Computed values

We ran DFT (PBEsol) on MnCo3Ni (R3m) and found that its net spin moment is 0.9 μB/atom.

We ran optB88-vdW on AsSb3Se3Te3 (#8) and found that its average volume per atom is 30 A^3/atom.

When Al4P2AsSb (P-42m) (-2.4% uniaxial strain along [110]) is calculated with PBE+D3, the theoretical band-gap energy is 0.4 eV.

When RuNiAl2 (#123) (+2% (110) biaxial strain) is calculated with LAK, the density of states within about 0.2 eV of the Fermi energy is 0.342 states/eV per atom and the mean Fermi speed is 5.332 10⁵ m/s.

We ran DFT (LDA) on PbZnNCl (#156) ((0001) biaxial strain, ε_∥ = +3%, ε_⊥ = 0) and found that its theoretical band-gap energy is 1.2 eV.

We ran DFT (r2SCAN) on ordered TlCl0.5I0.5 (#38) (remark: doubtful: it includes the strain energy of another functional's geometry) and found that its heat of formation is -1.0 eV/atom.

We ran PBE+U on Ag2MnV3O8 (#159) and found that its largest local spin magnetic moment μ_spin is 4.540 μ_B.

When WZ aluminium arsenide (in the GaAs lattice) is calculated with GFN1-xTB (tight binding) (remark: without LO-TO splitting), the top zone-centre optical mode is 294 cm⁻¹. In experiments on unstrained AlAs (zinc blende, F-43m), the highest zone-centre phonon is 363 cm⁻¹ (Raman).

When AlTaO4 (aluminum orthotantalate) (#115) is calculated with DFT (PBE), the a is 3.415 angstrom, the cell parameter along the c axis is 5.197 angstrom, the volumetric mass density is 7.449 g cm⁻³, the ⟨d_NN⟩ is 1.922 angstrom, the distance from oxygen to the closest atom in its first coordination shell is 1.920 angstrom and the maximum first-shell bond length around oxygen is 1.924 angstrom. Measurements on AlTaO4 (alumotantite, Pbcn) find a density of 7.47 g/cm³.

When ZrMoPBr (#25) is calculated with DFT (PBE), the heat of formation is -0.6 eV/atom.

We ran DFT (LDA) on Na3Au2 (#123) (at a pressure of 2 GPa) and found that its density of states within about 0.2 eV of the Fermi energy is 0.227 states/eV per atom.

We ran DFT (PBEsol) on a 2D sheet of Sb2Te3 (diantimony tritelluride) (ε_biax = -3% in plane) and found that its valence band maximum below the vacuum level is 4.6 eV.

We ran PBE0@PBE on WMo2S6 (#8) ((001) biaxial strain, ε_∥ = +3%, ε_⊥ = 0) and found that its theoretical minimum direct band gap is 1.577 eV.

When GaB3N3As (#25) is calculated with r²SCAN+D3(BJ) (remark: doubtful), the hole eff. mass (directional harmonic avg.) is 0.378 mₑ.

We ran RPBE on Sr2TiNbO6 (#123) and found that its theoretical band-gap energy is 0.0 eV.

When ordered AlP0.5As0.5 (#156) is calculated with DFT (PBE) (remark: doubtful), the electron effective mass m* is 0.33 mₑ.